Computed values

According to HSE06, a (11-20)-oriented surface of GaAlP<sub>2</sub> (gallium aluminum phosphide) [#166] (5.8 Å film) has an E<sub>vac</sub> − E<sub>VBM</sub> of 5.37 eV. At the r²SCAN+D3(BJ) level, Zr substituting for Hf (site 2 of 4) in Hf4S3Se4Te [P3m1] (1 in 12) shows a near-Fermi-level density of states (DOS, window half-width ≈ 0.4 eV) of 0.186 states/eV per atom. According to HSE06, a (100)-oriented surface of Ca-Pd-Cu compound Ca<sub>2</sub>Pd<sub>2</sub>Cu [#71] (8.5 Å film) has a near-Fermi-level density of states (DOS, window half-width ≈ 0.2 eV) of 0.251 states/eV per atom. At the PBEsol level, the H<sub>i</sub><sup>0</sup> defect in Sc-Co-Sn compound ScCoSn<sub>4</sub> [#69] (24-atom cell) shows a near-Fermi-level density of states (DOS, window half-width ≈ 0.4 eV) of 0.511 states/eV per atom. At the PET-OMat-S (machine-learned potential) level, ZnIn2SeS3 [Cm] shows an arithmetic mean of the Voigt and Reuss shear moduli of 19.89 GPa, a Young's modulus (Voigt–Reuss–Hill average) of 50.87 GPa, a maximum phonon frequency at Γ (simulation cell) of 302.6 cm-1, an energy relative to the composition-weighted average of ZnIn<sub>2</sub>Se<sub>4</sub> and ZnIn<sub>2</sub>S<sub>4</sub> in their P-42m forms of 1.838 meV atom⁻¹, a polycrystalline Poisson's ratio ν (Hill average) of 0.279 and an aggregate compressional wave velocity V<sub>P</sub> of 3.861 km/s. At the r2SCAN level, the Al<sub>Si</sub> defect (site 2 of 2) in CaSi<sub>3</sub> (calcium silicide) [#139] (1 in 48) shows a unit-cell edge length a of 7.221 angstrom, a c-axis lattice parameter of 11.38 angstrom, an average bond length at the dopant site (5 nearest neighbors) of 2.617 angstrom and a volumetric strain based on volume per atom of 0.112 %. According to PBEsol, the (11-20) surface of Y2PtTe [R-3m] (6.1 Å film) has a γ<sub>surf</sub> of 1.07 J/m^2. At the r2SCAN level, the Sn<sub>Cu</sub> defect (site 3 of 3) in η2-CuAl (1 in 15) shows a near-Fermi-level density of states (DOS, window half-width ≈ 0.4 eV) of 0.233 states/eV per atom. According to PBEsol, the (11-20) surface of RbTlZn2Sb2 [P-3m1] (4.5 Å film) has an E<sub>vac</sub> − E<sub>VBM</sub> of 4.05 eV. At the PBEsol level, the V<sub>Ni</sub><sup>0</sup> defect (site 4 of 4) in Y-Zr-Ni compound YZr<sub>2</sub>Ni<sub>9</sub> [#123] (48-atom cell) (remark: doubtful) shows a near-Fermi-level density of states (DOS, window half-width ≈ 0.4 eV) of 0.392 states/eV per atom. At the PBEsol level, the V<sub>Y</sub><sup>0</sup> defect (next to 1 Au and 1 O) in Y<sub>4</sub>AuGaO (yttrium gold gallium oxide) [#11] (28-atom cell) shows a near-Fermi-level density of states (DOS, window half-width ≈ 0.4 eV) of 0.626 states/eV per atom. According to LDA, SnGe3 [P-1] has a near-Fermi-level density of states (DOS, window half-width ≈ 0.4 eV) of 0.093 states/eV per atom. At the HSE06 level, the (11-20) surface of CaPdZnGa [R3m] (8.7 Å film) shows a calculated energy band gap of 0.00 eV. According to WC, the (001) surface of K2TlBr3 [Immm] (13.9 Å film) (remark: doubtful: it includes the strain energy of another functional's geometry) has a γ<sub>surf</sub> of 0.20 J/m^2. At the PET-OMat-S (machine-learned potential) level, wurtzite GaP [#186] shows a cell volume per atom of 20.9 Å³ per atom. As measured, GaP (F-43m) has a volume of 20.24 Å³/atom (diffraction). According to r2SCAN, Hf<sub>2</sub>B<sub>3</sub>C [#44] has a near-Fermi-level density of states (DOS, window half-width ≈ 0.4 eV) of 0.264 states/eV per atom.